Hf<sub>2</sub>ZrTi<sub>3</sub>N<sub>6</sub> (No. 12), uniaxial strain ε = -0.8% along [100] by DFT (r2SCAN) (remark: without LO-TO splitting) → ω<sub>max</sub>(Γ) 552 cm⁻¹
TaW<sub>3</sub>Ru<sub>2</sub> (No. 65) by DFT-PBEsol (remark: without LO-TO splitting) → ω<sub>max</sub>(Γ) 225 cm⁻¹
ordered In<sub>0.25</sub>Ga<sub>0.75</sub>Te<sub>0.75</sub>S<sub>0.25</sub> (No. 156), pressure: 1.5 GPa by HSE06+D3 (remark: without LO-TO splitting) → ω<sub>max</sub>(Γ) 299 cm⁻¹
Nb<sub>3</sub>CN<sub>2</sub> (No. 8) by PET-OMAD-S (machine-learned potential) (remark: without LO-TO splitting) → ω<sub>max</sub>(Γ) 622 cm⁻¹
VP (vanadium phosphide) (No. 109), with the lattice vectors of WP by DFT-PBEsol (remark: without LO-TO splitting) → ω<sub>max</sub>(Γ) 360 cm⁻¹
ZnCd<sub>2</sub>STe<sub>2</sub> (No. 21) by DFT-PBEsol (remark: without LO-TO splitting) → ω<sub>max</sub>(Γ) 247 cm⁻¹
TiTa<sub>2</sub>B<sub>4</sub> (No. 71) by DFT-PBEsol (remark: without LO-TO splitting) → ω<sub>max</sub>(Γ) 876 cm⁻¹
B<sub>7</sub>P<sub>2</sub>As<sub>3</sub>Sb<sub>2</sub> (No. 160) by DFT-PBEsol (remark: without LO-TO splitting) → ω<sub>max</sub>(Γ) 779 cm⁻¹
HfV<sub>3</sub>C<sub>4</sub> (No. 25) by hybrid DFT (HSE06) (remark: without LO-TO splitting) → ω<sub>max</sub>(Γ) 736 cm⁻¹
InAl<sub>2</sub>NAs<sub>2</sub> (No. 8) by DFT (r2SCAN) (remark: without LO-TO splitting) → ω<sub>max</sub>(Γ) 642 cm⁻¹
ordered Sc<sub>0.5</sub>Ga<sub>0.5</sub>N (No. 8) by PET-MAD-S 1.6 (machine-learned potential) (remark: without LO-TO splitting) → ω<sub>max</sub>(Γ) 705 cm⁻¹
TiAlTa2C4 (P2/m) by DFT-PBEsol (remark: without LO-TO splitting) → ω<sub>max</sub>(Γ) 750 cm⁻¹
Cd3In2O6 (R3m) by SevenNet-l3i5 (machine-learned potential) (remark: without LO-TO splitting) → ω<sub>max</sub>(Γ) 527 cm⁻¹
double perovskite strontium aluminum tantalate, uniaxial strain ε = -2.4% along [001] by hybrid DFT (HSE06) (remark: without LO-TO splitting) → ω<sub>max</sub>(Γ) 901 cm⁻¹
ordered Cd<sub>0.5</sub>Zn<sub>0.5</sub>O (No. 122) by DFT (r2SCAN) (remark: without LO-TO splitting) → ω<sub>max</sub>(Γ) 533 cm⁻¹
MgCuZn<sub>2</sub>Se<sub>4</sub> (No. 121) by DFT (r2SCAN) (remark: without LO-TO splitting) → ω<sub>max</sub>(Γ) 282 cm⁻¹
Cu3Au-type Mn<sub>3</sub>Ge, ε<sub>biax</sub> = -2% in the (001) plane by HSEsol (remark: doubtful; without LO-TO splitting) → ω<sub>max</sub>(Γ) 240 cm⁻¹
Ca<sub>2</sub>AgCd (No. 123) by hybrid DFT (HSE06) (remark: without LO-TO splitting) → ω<sub>max</sub>(Γ) 180 cm⁻¹
Mo<sub>2</sub>Ag<sub>2</sub>Cu (No. 107), +2.4% uniaxial deformation along [001], cell otherwise fixed by DFT-PBEsol (remark: without LO-TO splitting) → ω<sub>max</sub>(Γ) 211 cm⁻¹
MgCd<sub>2</sub>Zn<sub>3</sub>Se<sub>6</sub> (No. 156) by DFT-PBEsol (remark: without LO-TO splitting) → ω<sub>max</sub>(Γ) 311 cm⁻¹
ordered BaPdTe<sub>0.75</sub>Se<sub>0.25</sub> (No. 44), ε<sub>biax</sub> = +2% in the (010) plane by DFT (r2SCAN) (remark: without LO-TO splitting) → ω<sub>max</sub>(Γ) 139 cm⁻¹
HgPbF<sub>6</sub> (No. 148) by hybrid DFT (HSE06) (remark: doubtful: it relaxed to a cell whose proportions differ from the given one's by over 8%; without LO-TO splitting) → ω<sub>max</sub>(Γ) 553 cm⁻¹
MoP (molybdenum phosphide) (No. 62) by DFT-PBEsol (remark: without LO-TO splitting) → ω<sub>max</sub>(Γ) 414 cm⁻¹ [measured: MoP (P-6m2): highest zone-centre phonon = 409 cm⁻¹ (single crystal, Raman at room temperature)]
K<sub>3</sub>F<sub>2</sub>Br (No. 71) by DFT (r2SCAN) (remark: without LO-TO splitting) → ω<sub>max</sub>(Γ) 234 cm⁻¹
Rb<sub>3</sub>AgI<sub>4</sub> (No. 65), with the lattice vectors of Rb<sub>3</sub>InI<sub>4</sub> by DFT-PBEsol (remark: without LO-TO splitting) → ω<sub>max</sub>(Γ) 148 cm⁻¹
ordered AlP<sub>0.5</sub>As<sub>0.5</sub> (No. 156) by DFT (r2SCAN) (remark: without LO-TO splitting) → ω<sub>max</sub>(Γ) 418 cm⁻¹
Rb<sub>5</sub>CuO<sub>2</sub>Te (No. 123) by SevenNet-l3i5 (machine-learned potential) (remark: without LO-TO splitting) → ω<sub>max</sub>(Γ) 609 cm⁻¹
Al2WO6 (P-31m) by r²SCAN+D3(BJ)-ATM (remark: without LO-TO splitting) → ω<sub>max</sub>(Γ) 884 cm⁻¹
LiCd<sub>2</sub>GaSe<sub>4</sub> (No. 82) by DFT (r2SCAN) (remark: without LO-TO splitting) → ω<sub>max</sub>(Γ) 354 cm⁻¹
Te2SeSO8 (Cm) by DFT-PBEsol (remark: without LO-TO splitting) → ω<sub>max</sub>(Γ) 944 cm⁻¹
AlSnO<sub>3</sub> (No. 162), with the lattice vectors of AlGeO<sub>3</sub> by DFT-PBEsol (remark: without LO-TO splitting) → ω<sub>max</sub>(Γ) 842 cm⁻¹
MoO<sub>3</sub> (molybdenum(VI) oxide) (No. 173), (10-10) in-plane biaxial strain of +2.4%, no out-of-plane cell relaxation by DFT (r2SCAN) (remark: without LO-TO splitting) → ω<sub>max</sub>(Γ) 977 cm⁻¹ [measured: unstrained MoO3 (orthorhombic alpha, Pnma): highest zone-centre phonon = 994 cm⁻¹ (powder, micro-Raman)]